PET-OMAD-S (machine-learned potential) gives LiSnAs in P63mc (remark: doubtful: it relaxed to a cell whose proportions differ from the given one's by over 8%) a volume of 21.2 Å³ per atom.
r2SCAN meta-GGA gives MgCrF<sub>6</sub> in R-3 a calculated band gap of 0.66 eV.
MACE-MPA-0 (machine-learned potential) predicts that MgHg<sub>4</sub>Se<sub>2</sub>Te<sub>3</sub> in R3m has a bulk modulus of 36 GPa.
r2SCAN meta-GGA predicts that RbTlTeSe<sub>4</sub> in Cm has a formation energy of -0.49 eV per atom.
vdW-DF2 gives Mg<sub>4</sub>SSe<sub>3</sub> in Pm-3m (uniaxially strained by -1.5% along [001], zero transverse strain) a calculated smallest direct gap of 1.787 eV.
r2SCAN meta-GGA gives ZrNi4In in F-43m a density of 9.065 g/cm³, a mean distance to the nearest neighbour of 2.563 Å, a lattice constant a of 6.861 Å and a mean distance from the In site to its 16 nearest neighbours of 2.876 Å.
r2SCAN meta-GGA predicts that Ca<sub>2</sub>SnGeP<sub>4</sub> in I-4 has a hole mass (harmonic mean over directions) of 0.436 m_e.
DFT (PBEsol) predicts that RbPCl6 in C2/m (remark: without LO-TO splitting) has a highest zone-center phonon of 449 cm⁻¹.
HSE06 hybrid DFT predicts that Bi<sub>2</sub>GeO<sub>5</sub> in Cmc2<sub>1</sub> has a calculated band gap of 3.76 eV. Measurements on Bi2GeO5 (orthorhombic, Cmc21) find an optical gap of 3.35 eV (powder, nanostructure, from absorption edge near 370 nm, nanosheet microflowers, UV-vis diffuse reflectance).
r2SCAN meta-GGA gives NaCaLaBr<sub>6</sub> in P3 (remark: without LO-TO splitting) a highest zone-center phonon of 149 cm⁻¹.
HSE06 hybrid DFT predicts that Ba<sub>2</sub>CuAgCd<sub>2</sub>S<sub>5</sub> in Cm has a calculated band gap of 2.05 eV.
PET-MAD-S 1.6 (machine-learned potential) predicts that fcc Au (under uniaxial strain of -3% in the [001] direction) has a volume of 17.8 Å³ per atom. When unstrained Au (Fm-3m) is measured, the volume is 16.96 Å³/atom (diffraction).
MACE-MPA-0 (machine-learned potential) predicts that KCuC<sub>2</sub> in P4/mmm (remark: without LO-TO splitting) has a highest zone-center phonon of 1901 cm⁻¹. In the lab, KCuC2 (P42/mmc) shows a highest zone-centre phonon of 1959 cm⁻¹ (powder, Raman).
HSE06 hybrid DFT gives WNb<sub>2</sub>Rh<sub>3</sub> in P4/mmm a lowest optical phonon at the zone centre (negative if imaginary) of 79.42 cm⁻¹.
DFT-LDA predicts that BaRh<sub>2</sub>Ga in R-3m has a density of states within about 0.2 eV of the Fermi level of 0.712 states/eV per atom and a mean Fermi velocity of 3.626 10⁵ m/s.
DFT-LDA gives MgPbHg2S4 in I-42m a calculated band gap of 0.69 eV.
HISS gives Si<sub>2</sub>CN<sub>4</sub> in Aea2 (under uniaxial strain of -2.4% in the [100] direction) (remark: without LO-TO splitting) a highest zone-center phonon of 2395 cm⁻¹.
HSE06 hybrid DFT predicts that HfPt<sub>5</sub> in Cmmm has a calculated band gap of 0.00 eV.
PET-MAD-S 1.6 (machine-learned potential) gives HfW<sub>2</sub>N<sub>3</sub> in R32 a lowest optical phonon at the zone centre (negative if imaginary) of 134.0 cm⁻¹.
DFT-LDA predicts that MnGaSn in I4mm (+0.5% biaxial strain parallel to (001)) has a density of states within about 0.4 eV of the Fermi level of 0.774 states/eV per atom and a largest spin moment on one atom of 2.971 μB.
r2SCAN meta-GGA predicts that Mg<sub>3</sub>HgTe<sub>4</sub> in P-43m has a density of 4.758 g/cm³, a mean distance to the nearest neighbour of 2.804 Å, a lattice constant a of 6.492 Å, a mean distance from Hg to its 4 nearest neighbours of 2.855 Å and a mean distance from Mg to its 4 nearest neighbours of 2.797 Å.
EAM (force field) predicts that Au5Ag in P-62m has a lowest optical phonon at the zone centre (negative if imaginary) of 51.14 cm⁻¹.
r2SCAN meta-GGA predicts that TiGeO<sub>4</sub> in Cmmm (under uniaxial strain of +0.75% in the [001] direction) has an energy relative to the unstrained cell of 0.694 meV/atom and a uniaxial stress, positive in tension of 3.150 GPa.
PBEsol+DMFT gives Ni<sub>2</sub>PdO<sub>4</sub> in Cmmm (remark: not the ground state) a largest lasting moment of a d shell in the paramagnet of 1.892 μB and a largest instantaneous moment of a d shell of 1.921 μB.